First-principles data

Compound, Symmetry, System, Theory, Remark, Average volume per atom [A^3/atom], expt.
AgInPb5, P4/mmm, -, HSE, -, 29.9, -
PbBiAsO5, P-1, -, HISS, -, 16.5, -
Sc4BiTe2Se, I4/mmm, -, SOGGA, -, 23.6, -
B1 titanium monocarbide, -, -, PET-OMAD-S (machine-learned potential), -, 9.9, volume = 10.13 Å³/atom (diffraction)
TCNE (C6N4), Pm-3m, -, r²SCAN+D3(BJ), -, 6.5, -
Heusler TiPd2Al, Fm-3m, -, HSE, -, 14.9, -
C16H12O2, P2_1, -, r²SCAN+D3(BJ)-ATM, -, 9.7, -
Ba2RhPdSn4, Amm2, -, BEEF-vdW, -, 28.1, -
C10HgMn2O10, P-1, P = 3 GPa, r²SCAN+rVV10, -, 12.9, C10HgMn2O10 (P-1) at ambient pressure: volume = 16.19 Å³/atom (diffraction)
Cs2LiCrH6, P-3m1, -, GGA-PBEsol, -, 16.3, -
copper aluminate spinel, -, P = 6 GPa, PET-OMat-S (machine-learned potential), -, 9.4, CuAl2O4 (Fd-3m) at ambient pressure: volume = 9.33 Å³/atom (diffraction)
LaZrNO2, I2_12_12_1, -, MACE-MPA-0+D3(BJ) (machine-learned potential), -, 14.2, -
Y4CoNi3Sn2, Cm, -0.5% biaxial strain in the (010) plane, GGA-PBEsol, -, 19.5, -
CaLaY2Te4, P2/m, "ε_[001] = -0.8%, uniaxial", PET-OMAD-S (machine-learned potential), -, 29.6, -
C4H24F12N12Zr2, P-1, -, r²SCAN+SOC, doubtful: the cell may not be fully relaxed, 10.4, -
Si5Ge3C2, Cm, -, GGA-PBEsol, -, 16.5, -